Calculated properties

Mg3GeZn2O6 in P1 by MACE-MPA-0 (machine-learned potential) (remark: without LO-TO splitting) -> ω_max(Γ) 569 cm-1
ordered LiInSi0.5Ge1.5O6 in P1 by MACE-MPA-0 (machine-learned potential) (remark: without LO-TO splitting) -> ω_max(Γ) 928 cm-1
RbAgF3 in Pm-3m, +0.5% uniaxial strain along [111] by LDA (remark: without LO-TO splitting) -> ω_max(Γ) 477 cm-1 [expt.: unstrained RbAgF3 (tetragonal distorted perovskite, I4/mcm): highest zone-centre phonon = 477 cm⁻¹ (powder, 300 K, Raman)]
BaZrO3 in I4/mcm, [001] axis strained uniaxially by -1.5% by SevenNet-0 (machine-learned potential) (remark: doubtful; without LO-TO splitting) -> ω_max(Γ) 793 cm-1 [expt.: unstrained BaZrO3 (cubic perovskite, Pm-3m): highest zone-centre phonon = 520 cm⁻¹ (ceramic, IR spectroscopy)]
ordered Mg0.4Hg0.6Se in Imm2 by RPBE (remark: without LO-TO splitting) -> ω_max(Γ) 278 cm-1
TiO2 in P3121 by PBEsol (remark: without LO-TO splitting) -> ω_max(Γ) 975 cm-1 [expt.: TiO2 (P42/mnm): highest zone-centre phonon = 828 cm⁻¹ (300 K, polarised Raman)]
HgGaS2Cl in P2/m by MACE-MPA-0 (machine-learned potential) (remark: without LO-TO splitting) -> ω_max(Γ) 354 cm-1
In4PbSi in R3m by MACE-MPA-0 (machine-learned potential) (remark: without LO-TO splitting) -> ω_max(Γ) 176 cm-1